Computed values

formula  symmetry  lab value  method  remark  volume per atom [Å³/atom]
tungsten oxytetrafluoride  P-1  WOF4 (C2/m): volume 14.86 Å³/atom (diffraction)  revPBE+D3  D3 may have made this false  16
pyrite-type NiS2  Pa-3  volume 15.32 Å³/atom (295 K, diffraction)  DFT-PBEsol  -  14
α′-gallium(III) sulfide  Cc  volume 21.34 Å³/atom (294 K, diffraction)  DFT-PBE  -  23
cubic silicon pyrophosphate  Pa-3  SiP2O7 (P21/c): volume 11.01 Å³/atom (diffraction)  r2SCAN0  -  11
B3Ba5FO9  Pnma  volume 16.12 Å³/atom (293 K, diffraction)  DFT (r2SCAN)  -  16
CrB-type ScSi  Cmcm  -  DFT-PBEsol  -  18
Na2Ta4O11  R-3c  volume 11.99 Å³/atom (diffraction)  vdW-DF-cx  -  12
scheelite-type calcium molybdate  -  volume 12.98 Å³/atom (diffraction)  r2SCAN, at 300 K with vibrations  -  13